DFT results

Calculations on NaSn$_2$As$_2$ in R$\bar{3}$m, #166 (external pressure of 1 GPa) with PET-OMAD-S (machine-learned potential) yield a volume of 24.8 Å³/atom. Experiment gives NaSn2As2 (R-3m) at ambient pressure a volume of 25.55 Å³/atom (diffraction).
Calculations on Hg$_3$SeTe$_2$ in P3m1, #156 with PBEsol yield a volume of 32.7 Å³/atom.
Calculations on Ir$_3$Si in Pm$\bar{3}$m, #221 with SevenNet-l3i5 (machine-learned potential) yield a volume of 14.0 Å³/atom.
Calculations on Zr$_3$SiO$_8$ in P$\bar{4}$3m, #215 (uniaxial [110] strain of +1.2%) with PBEsol yield a volume of 10.5 Å³/atom.
With rigid-ion Morse (force field), we obtain for ordered Mg$_{0.5}$Zn$_{0.5}$O in P3m1, #156 (biaxially strained by +2% in the (10$\bar{1}$0) plane) a volume of 12.0 Å³/atom.
Calculations on LiInSnO$_4$ in Pmc2$_1$, #26 with PBEsol yield a volume of 11.7 Å³/atom.
With PET-OMat-S (machine-learned potential), we obtain for MgSnSSe in R3m, #160 a volume of 23.1 Å³/atom.
Calculations on α-quartz SiO$_2$ with PET-OMat-S (machine-learned potential) yield a volume of 13.3 Å³/atom. Experimentally, it has a volume of 12.56 Å³/atom (diffraction).
Calculations on MoOS in F-43m with CHGNet 0.3.0 (machine-learned potential) yield a volume of 14.4 Å³/atom.
Calculations on ordered Cd$_{0.5}$Zn$_{0.5}$Se in R3m, #160 with LDA yield a volume of 24.4 Å³/atom.
Calculations on MgCrFe$_4$O$_8$ in Imm2, #44 with PBE+U yield a volume of 11.3 Å³/atom.
Calculations on La$_2$Mn$_{13}$Fe$_4$B$_2$ in C2/m, #12 with PBE yield a volume of 13.2 Å³/atom.
Calculations on Cs$_2$LiMnC$_6$N$_6$ in Fm$\bar{3}$m, #225 (uniaxial [110] strain of -2%) with SevenNet-0 (machine-learned potential) yield a volume of 19.5 Å³/atom. Measurements on unstrained Cs2LiMnC6N6 (Fm-3m) find a volume of 18.96 Å³/atom (diffraction).
With SevenNet-l3i5 (machine-learned potential), we obtain for marcasite FeTe$_2$ in Pnnm, #58 a volume of 21.3 Å³/atom. Experimentally, it has a volume of 21.44 Å³/atom (diffraction).
Calculations on GeSiCSn in P3m1, #156 with MACE-MPA-0 (machine-learned potential) yield a volume of 17.2 Å³/atom.
With PET-OMAD-S (machine-learned potential), we obtain for AgInTe$_2$ in R3m, #160 a volume of 26.6 Å³/atom. Experiment gives AgInTe2 (I-42d) a volume of 33.02 Å³/atom (diffraction).
With PBEsol, we obtain for TiMoH in Amm2 a volume of 11.4 Å³/atom.
With PET-OMat-S (machine-learned potential), we obtain for LiZnAuSn in F$\bar{4}$3m, #216 a volume of 18.2 Å³/atom.
With PBEsol, we obtain for W3Ti4MoSi8 in Pm (-0.8% biaxial strain in the (010) plane) a volume of 14.1 Å³/atom.
Calculations on Cd$_2$BeS$_3$ in P3m1, #156 with PBEsol yield a volume of 21.1 Å³/atom.
Calculations on ordered In$_{0.5}$Al$_{0.5}$N in R3m, #160 with revTPSS yield a volume of 13.1 Å³/atom.
With PBE, we obtain for Ag$_3$PO$_4$ in C2/c, #15 (biaxially strained by -1% in the (010) plane) a volume of 14.4 Å³/atom. When unstrained Ag3PO4 (P-43n) is measured, the volume is 13.68 Å³/atom (diffraction).
Calculations on MgSn$_3$Zn$_2$O$_6$ in P3m1, #156 with r2SCAN yield a volume of 16.4 Å³/atom.
Calculations on ordered Cd$_{0.5}$Zn$_{0.5}$S in P3m1, #156 (biaxially strained by +4.5% in the (11$\bar{2}$0) plane) with LDA yield a volume of 22.6 Å³/atom.